Simulation summary

Cu2 S4 Si1 Sr1 in P3121 by HSE06 => computed lowest direct bandgap 3.34 eV, bandgap calculated with spin–orbit coupling (SOC) 3.29 eV, calculated density 3.80 g/cm³, energy relative to competing phases -47 meV/atom [experiment: band gap = 3.04 eV (powder, 295 K, diffuse reflectance); Cu2 S4 Si1 Sr1 (trigonal): density = 3.825 g/cm³ (from X-ray cell)]
CaCu4P2 in P42/mnm, (221) surface by r²SCAN => surface energy per unit area 1.04 J m-2
orthorhombic Sr2Si in Pnma by derived from HSE06, and from the study of doping limits (r2SCAN, against HSE06's band edges) => doping-limit window width 1.54 eV
Ag2 Ge1 Se1 Te2 in Cmc21 by HSE06+D3 => computed E_g 0.74 eV
L12 Pt3In in Pm-3m by r²SCAN => average volume per atom 16.2 A^3/atom [experiment: volume = 15.86 Å³/atom (diffraction)]
magnesium mercury cadmium selenide MgHg7Cd24Se32 in P-43m by r2SCAN+rVV10 => E_form -0.64 eV atom⁻¹
HoFeCo intermetallic in Imma by r²SCAN => average energy of a set of vacancies 2.12 eV
MgZn3S4 in P-43m by r²SCAN => calculated density 3.56 g/cm³, energy relative to competing phases 19 meV/atom, E_coh 3.38 eV atom⁻¹
Al2 Be1 N4 Si1(110) surface in I-42m by HSE06, as a correction to r2SCAN+rVV10 (remark: from the mean of two faces 1.3 eV apart) => E_vac − E_VBM (HSE06) 7.18 eV, EA (HSE06, most stable surface) 2.49 eV
NaSr7Ti6Ir2O24 in P1 by HSE06 => E_form -2.78 eV atom⁻¹
NbRh intermetallic in P2/m by r²SCAN => magnetic moment per atom 0.00 μ_B/atom
iron cobalt silicide Fe6CoSi in P4/mmm, sulfur at an interstitial site (S_i) by r²SCAN => interstitial sulfur binding energy -2.92 eV, change in cell volume induced by one extra sulfur atom 23.2 Å3, ΔM_tot of the cell on adding one S atom 0.09 μB
Sc4AuGa3 intermetallic in Pm by r2SCAN+rVV10 => computed E_g 0.00 eV
magnesium zinc sulfide MgZnS2 in P-4m2 by r2SCAN, without spin-orbit coupling, over all directions => electron effective mass m* 0.25 m0
nickel rhodium silicide Ni3RhSi4 in P21/m, (011) face, no spin by RPBE => surface energy per unit area 1.50 J m-2
Cd2SeS in P3m1 by DD-RSH-CAM with spin-orbit coupling => computed DD-RSH-CAM minimum direct gap minus fundamental gap 0.00 eV
calcium dysprosium telluride CaDy2Te4 in P2/m by r2SCAN+rVV10 => E_form -1.73 eV atom⁻¹
yttrium palladium germanide YPdGe in Imm2, (021) face by r²SCAN => surface energy per unit area 1.35 J m-2
Sr3Fe3TaSi2O14 in P321 by PBE0 => E_form -2.71 eV atom⁻¹
SrO2 in C2/c by r²SCAN => average volume per atom 15.0 A^3/atom [experiment: SrO2 (I4/mmm): volume = 13.76 Å³/atom (diffraction)]
lithium copper oxide Li3CuO3 in P42/mnm by r2SCAN+U => calculated density 3.29 g/cm³, energy relative to competing phases -32 meV/atom [experiment: density = 3.17 g/cm³ (Li3AuO3 type, powder)]
Rb2AgVSe4 in Fddd by a fit to the RPA's screening (on r2SCAN's bands) => screening wave vector 1.18 Å⁻¹
Na3LiHf2S6 in C2/m, In on Hf's site by the study of a defect in HSE06 (with r2SCAN's lattice and size correction) => HSE06 donor ionization energy 2.25 eV, HSE06 defect acceptor level above the VBM 0.76 eV, HSE06-calculated depth ΔE of the deepest defect level from the closer of E_c and E_v 0.76 eV
As32 Cd7 Ge8 In16 Re1(211) surface in I-42m by r2SCAN+rVV10 => surface energy per unit area 0.79 J m-2
Ag2HgGeS4 in I-42m by HSE06 => computed lowest direct bandgap 1.23 eV
strontium rhodium boride SrRh2B2 in Fddd, hydrogen at an interstitial site (H_i) by r²SCAN => interstitial hydrogen binding energy -0.40 eV, change in cell volume induced by one extra hydrogen atom 2.8 Å3, ΔM_tot of the cell on adding one H atom 0.00 μB
Hf2ZrO in Cc by r²SCAN => calculated density 11.06 g/cm³, energy relative to competing phases 6 meV/atom, E_coh 6.79 eV atom⁻¹, DOS at E_F 0.27 per eV per atom
cesium erbium zinc selenide CsErZnSe3 in Cmcm, (010) face by r²SCAN => surface energy per unit area 0.24 J m-2
LaPt2Zn4 intermetallic in P42/mnm, (301) face by r²SCAN => surface energy per unit area 1.23 J m-2
Tm2Mg3Ru in P4/mmm, neutral Tm vacancy by r²SCAN (remark: 4f moments left out) => total magnetic moment change ΔM upon vacancy formation 0.00 μB
Sc15W16SbN48 in P1, no spin by r2SCANh => average volume per atom 11.6 A^3/atom
Ag2 Hg1 Si1 Te4 in I-42m, chlorine at an interstitial site (Cl_i) by the study of a defect (r2SCAN, against HSE06's band edges) => ΔH_f of the defect at E_F = E_VBM + E_g/2 in its most favorable growth limit 1.58 eV, interstitial formation energy at mid-gap (elemental reference) -0.15 eV